Simulation summary

crystal & symmetry & case & functional & result & measured \\
\hline
rock-salt NaF & - & - & PBE & cell parameter a 4.696 Å; crystal density 2.694 g/cm^3; mean nearest-neighbour (NN) spacing 2.348 Å; average distance from F to its 6 nearest neighbors 2.348 Å & a = 4.62 Å (298 K), density 2.79 g/cm³ (villiaumite, cubic) \\
Al$_3$As$_2$Sb & I$\bar{4}$m2 & - & PBEsol & cell parameter a 4.128 Å; c 17.49 Å; crystal density 3.929 g/cm^3; mean nearest-neighbour (NN) spacing 2.505 Å; average distance from Sb to its 4 nearest neighbors 2.619 Å & - \\
BiSbSTe$_2$ & R3m & - & r2SCAN+D3(BJ) & cell parameter a 4.203 Å; c 30.16 Å & - \\
Sn6C5Ge & P3m1 & Ga substituting for Sn (site 2 of 6), 1 in 18 & r2SCAN & cell parameter a 3.638 Å; c 18.31 Å; mean distance between the dopant and the closest atom 1.968 Å; lattice volume change on a per-atom basis -1.638 % & - \\
TaWS$_4$ & - & vanadium at the Ta position in a sheet, 1/6 substitution & PBEsol & cell parameter a 3.217 Å; b-axis lattice constant 5.588 Å; z$_{max}$ − z$_{min}$ of the atomic positions 3.127 Å; average distance from the dopant site to its 6 nearest neighbors 2.353 Å; per-atom area change ΔA/A$_0$ -0.875 % & - \\
t-Se & - & - & r2SCAN+D3(BJ) & cell parameter a 4.328 Å; c 5.019 Å & a = 4.366, c = 4.954 Å (gray hexagonal) \\
Nb$_2$W$_3$C$_2$N$_3$ & P3m1 & Hf at the Nb position (next to 6 C), 12.5% Hf doping & PBEsol & cell parameter a 2.919 Å; c 14.25 Å; average distance from the dopant site to its 6 nearest neighbors 2.305 Å; lattice volume change on a per-atom basis 0.488 % & - \\
Sr$_2$TiRuO$_6$ & P4/mmm & - & PBEsol & cell parameter a 5.542 Å; c 3.844 Å & - \\
ordered Sc$_{0.5}$Ga$_{0.5}$N & R$\bar{3}$m & - & PBE & cell parameter a 3.142 Å; c 14.95 Å; crystal density 5.562 g/cm^3; mean nearest-neighbour (NN) spacing 2.188 Å; average distance from Ga to its 6 nearest neighbors 2.176 Å & - \\
NiAlF$_5$ & C2/m & Si at the Al position, 1/4 substitution & PBEsol & cell parameter a 7.111 Å; b-axis lattice constant 7.378 Å; c 3.541 Å; average distance from the dopant site to its 6 nearest neighbors 1.693 Å; lattice volume change on a per-atom basis 0.893 % & - \\
TaMoN$_2$ & P$\bar{3}$m1 & Sn at the Mo position (site 1 of 2), 1/8 substitution & PBE & cell parameter a 5.817 Å; c 5.844 Å; average distance from the dopant site to its 6 nearest neighbors 2.382 Å; lattice volume change on a per-atom basis 2.353 % & - \\
dhcp Co & - & - & PBE & cell parameter a 2.488 Å; c 8.079 Å; crystal density 9.034 g/cm^3; mean nearest-neighbour (NN) spacing 2.479 Å; minimum nearest-neighbour distance 2.479 Å & Co (hexagonal, P63/mmc): density 8.9 g/cm³ (298 K) \\
SnSi4C5 & P3m1 & - & PBE & cell parameter a 3.198 Å; c 13.16 Å & - \\
Ag$_3$Cu$_3$N$_2$ & P$\bar{4}$m2 & - & PBE & cell parameter a 4.094 Å; c 8.156 Å & - \\
Be4NiSi & F-43m & - & PBEsol & cell parameter a 5.933 Å & - \\
w-BN & P6$_3$mc & - & PBEsol & cell parameter a 2.542 Å; c 4.205 Å; crystal density 3.501 g/cm^3; mean nearest-neighbour (NN) spacing 1.560 Å; minimum nearest-neighbour distance 1.560 Å & a = 2.56, c = 4.23 Å (wurtzite), density 3.49 g/cm³ (wurtzite, calculated from X-ray data) \\
Hf4S3Se5 & Cm & - & PBE+D3(BJ) & cell parameter a 13.59 Å; b-axis lattice constant 3.673 Å; c 12.70 Å; crystal density 7.143 g/cm^3; mean nearest-neighbour (NN) spacing 2.580 Å; angle β between the conventional lattice vectors a and c 117.9 deg & - \\
ordered Si$_{1.5}$Ge$_{0.5}$C & Pm & - & PBE & cell parameter a 6.028 Å; b-axis lattice constant 3.258 Å; c 8.230 Å & - \\
ZrTi4N5 & C2/m & Mo substituting for Ti (site 2 of 2), 1 in 12 & r2SCAN & cell parameter a 10.12 Å; b-axis lattice constant 3.056 Å; c 7.483 Å; average distance from the dopant site to its 6 nearest neighbors 2.209 Å; lattice volume change on a per-atom basis 0.298 % & - \\
Mg$_3$Zn$_3$S$_5$Se & P3m1 & Sb at the Zn position (site 1 of 3), 1/12 substitution & PBEsol & cell parameter a 3.957 Å; c 19.41 Å; average distance from the dopant site to its 4 nearest neighbors 2.704 Å; lattice volume change on a per-atom basis 2.509 % & - \\
CaZrTa$_2$O$_8$ & C2 & Nb at the Ta position (site 2 of 2), 1/4 substitution & PBEsol & cell parameter a 6.839 Å; b-axis lattice constant 10.71 Å; c 4.999 Å; average distance from the dopant site to its 4 nearest neighbors 1.898 Å; lattice volume change on a per-atom basis -0.110 % & - \\
VPBr & P6$_3$mc & Se at the Br position, 1/8 substitution & PBE+D3(BJ) & cell parameter a 3.278 Å; c 11.57 Å; average distance from the dopant site to its 3 nearest neighbors 2.509 Å; lattice volume change on a per-atom basis -1.145 % & - \\
SiO$_2$ & C2 & P at the O position (site 3 of 5), 1/16 substitution & PBEsol & cell parameter a 7.593 Å; b-axis lattice constant 12.09 Å; c 5.028 Å; average distance from the dopant site to its 2 nearest neighbors 2.227 Å; lattice volume change on a per-atom basis 0.210 % & - \\
C & R$\bar{3}$m & B on a lattice site, +0.5% biaxial strain in the (111) plane, 1/32 doping & PBEsol & cell parameter a 2.528 Å; c 6.178 Å; average distance from the dopant site to its 4 nearest neighbors 1.592 Å; lattice volume change on a per-atom basis 0.340 % & - \\